First-principles data

Calculations on rhombohedral Al4NPAs2 (space group R3m, #160) (at 6 GPa) with GFN1-xTB (tight binding) yield a mean atomic volume of 18 Å³/atom.
Calculations on rhombohedral Li2NbBiO6 (space group R-3, #148) with GGA-PBEsol yield a mean atomic volume of 11 Å³/atom.
With GGA-PBEsol, we obtain for tetragonal Ba3HfSnO7 (space group I4mm, #107) a mean atomic volume of 16 Å³/atom.
Calculations on cubic PTO (PbTiO3) (space group Pm-3m, #221) (on the lattice of PbHfO3) with revTPSS yield a νH of 0.223, a polycrystalline longitudinal elastic wave velocity vl of 5.102 km/s, a vt (polycrystal) of 3.046 km/s and a Debye temperature ΘD from the average sound velocity of 416.7 K. As measured, unstrained PbTiO3 (perovskite, P4mm) has a Poisson's ratio of 0.2 (ceramic, approximate). As measured, unstrained PbTiO3 (P4mm) has a Debye temperature of 337 K (polycrystal, calorimetric, specific heat).
Calculations on orthorhombic Ca2In2O5 (space group Ima2, #46) with GGA-PBE yield a mean atomic volume of 15 Å³/atom.
Calculations on monoclinic Co3Ni2Si10 (space group C2/m, #12) (+2% uniaxial strain along [001]) with GFN1-xTB (tight binding) yield a total energy per atom referenced to zero strain of 2.229 meV per atom and a longitudinal stress in uniaxial tension (+) or compression (−) of 2.360 GPa.
With GGA-PBE, we obtain for Mg4Cr3B5 (space group C2/m) a net magnetization of 0.0 μ_B/atom.
Calculations on MoSnS4 (space group P2/m) with vdW-DF (remark: without LO-TO splitting) yield a top zone-centre optical mode of 324 1/cm.
Calculations on monoclinic tantala (Ta2O5) (space group C2/m, #12) (-0.5% biaxial strain in the (001) plane) with DFT-LDA yield a CBM effective mass of 0.43 m0.
With r²SCAN, we obtain for monoclinic Rb2V6O13 (space group C2/m, #12) a net magnetization of 0.3 μ_B/atom.
With SevenNet-0 (machine-learned potential), we obtain for In2AlN3 (space group P63mc) a GH of 60.40 GPa, a Hill-averaged Young's modulus of 158.7 GPa, a second-order elastic constant C11 of 227.2 GPa, a second-order elastic constant C12 of 104.9 GPa, a second-order elastic constant C13 of 86.40 GPa and a second-order elastic constant C33 of 268.2 GPa.
Calculations on polar orthorhombic hafnia (space group Pca2_1, #29) with GGA-PBE yield a computed band gap of 4.4 eV. As measured, HfO2 (phase not stated) has a band gap of 5.68 eV.
Calculations on CdI2-type magnesium iodide (+2.25% shear strain between [1-100] and [11-20]) with DFT-LDA yield a computed smallest valence-to-conduction band gap at the same k-point of 3.582 eV.
Calculations on rhombohedral Li2ZrWO6 (space group R3, #146) with GGA-PBE yield a mean atomic volume of 11 Å³/atom.
Calculations on orthorhombic silicon dioxide (SiO2) (space group Ima2, #46) (+1.5% biaxial strain in the (001) plane, other dimensions held) with PBE+D3 yield a total energy per atom referenced to zero strain of 2.627 meV per atom and a direction-averaged in-plane stress σip (positive for tension) of 1.882 GPa.
Calculations on orthorhombic TbFe5Al7 (space group Imm2, #44) with GGA-PBE yield a formation enthalpy of -0.4 eV atom⁻¹.
With PBE+U, we obtain for orthorhombic NaDyCrO4 (space group Cmme, #67) a mean atomic volume of 12 Å³/atom.
With GGA-PBEsol, we obtain for rhombohedral Sc2InGaO6 (space group R3, #146) (-2% uniaxial strain along [0001]) a mean atomic volume of 11 Å³/atom.
Calculations on tetragonal KScTi2O6 (space group P4/mmm, #123) with GGA-PBEsol yield a ρ of 4.067 g/cc, an average nearest-neighbor distance of 2.061 Å, a lattice parameter a of 5.473 Å, a c of 3.759 Å and an average Sc-site bond length (12 nearest neighbors) of 2.636 Å.
Calculations on tetragonal AgO4I (space group I-42m, #121) with HSE06+D3(BJ) yield a computed smallest valence-to-conduction band gap at the same k-point of 2.336 eV.
Calculations on orthorhombic Cu3Ag3Sn2 (space group Pmm2, #25) with MACE-MPA-0 (machine-learned potential) yield a minimum optical phonon frequency ω_min at the Γ point (imaginary modes negative) of 57.87 1/cm.
With PBE+D3(BJ), we obtain for trigonal ordered In0.75Ga0.25Te (space group P3m1, #156) a mean atomic volume of 34 Å³/atom.
Calculations on rock-salt lithium chloride (space group Fm-3m, #225) with GGA-PBE yield a bulk elastic modulus of 32 GPa. Measurements on LiCl (Fm-3m) find a bulk modulus of 29.8 GPa.
With SevenNet-l3i5+D3(BJ) (machine-learned potential), we obtain for InGaSe2 (space group R3m) (remark: without LO-TO splitting) a top zone-centre optical mode of 260 1/cm.
Calculations on trigonal Co3Cu2 (space group P-3m1, #164) (+3.6% uniaxial strain along [0001], other dimensions held) with MACE-MPA-0 (machine-learned potential) yield a total energy per atom referenced to zero strain of 12.60 meV per atom and a longitudinal stress in uniaxial tension (+) or compression (−) of 9.390 GPa.
With DFT-LDA, we obtain for cesium hexaiodostannate double perovskite (-2% biaxial strain in the (001) plane) a computed band gap of 0.0 eV.
With GGA-PBE, we obtain for CsCl-type rubidium iodide a CBM effective mass of 0.29 m0. In experiments on RbI (Fm-3m), the electron mass is 0.365 mₑ (the bare band mass, the polaron's being 0.72).
With GGA-PBE, we obtain for ThCr2Si2-type BaCo2As2 (spins alternating (110) planes) a net magnetization of 0.0 μ_B/atom.
With GGA-PBE, we obtain for cubic sodium tantalum oxide (at 8 GPa) a computed smallest valence-to-conduction band gap at the same k-point of 3.176 eV. When NaTaO3 (perovskite, Pnma) at ambient pressure is measured, the band gap is 4.0 eV (approximate).
Calculations on orthorhombic MoZr2TiSi8 (space group Amm2, #38) with PET-OMAD-S (machine-learned potential) yield a mean atomic volume of 15 Å³/atom.
With GGA-PBEsol, we obtain for tetragonal TaWC2 (space group P4/mmm, #123) (remark: without LO-TO splitting) a top zone-centre optical mode of 624 1/cm.
Calculations on trigonal ordered Cd0.2Zn0.8S (space group P3m1, #156) with GGA-PBEsol yield a hole effective mass (harmonic mean over directions) of 0.598 m0.